First-principles data

| formula | symmetry | system | theory | E_vac − E_VBM [eV] | observed |
|---|---|---|---|---|---|
| orthorhombic germanium selenide | - | nanosheet, 3-layer | rSCAN | 4.77 | GeSe (orthorhombic layered, Pnma): ionisation energy = 5.48 eV (XPS) |
| w-boron nitride (10-10) | P63mc | film thickness 4.4 Å | HSE06 | 6.54 | - |
| ordered Mg0.5Zn0.5Se | - | (11-20)-oriented film, ~8 Å slab cut parallel to {110} of the cubic parent structure, with O occupying the outermost Se sites | PBEsol | 5.42 | - |
| rock-salt CaTe | Fm-3m | (001) surface, 9.4 Å film | r²SCAN | 4.83 | - |
| rhombohedral InBP2 (11-20) | R3m | film thickness 3.6 Å | PBEsol | 5.41 | - |
| CdI2-type tin diselenide | - | nanosheet, 2-layer | r²SCAN+rVV10 | 6.27 | - |
| monoclinic ordered Ge0.4Si0.6 (001) | C2/m | hydrogen-terminated film, 10.6 Å thick | HSE06@PBE | 5.25 | - |
| tetragonal silicon disulfide (110) | I-42d | film thickness 10.0 Å | HSE06@PBE | 7.52 | - |
| Na2Te | Pnma | (010) surface, 7.2 Å film | PBE0@PBE | 5.48 | - |
| rock-salt calcium selenide (001) | - | film thickness 5.9 Å | HSE06@PBE | 5.49 | - |
| guanajuatite (bismuth(III) selenide) | - | (100) surface, film thickness 11.7 Å | r²SCAN | 5.61 | - |
| GaAlP2 | R3m | (11-20) surface, 5.8 Å film | HSE06@PBE | 6.00 | - |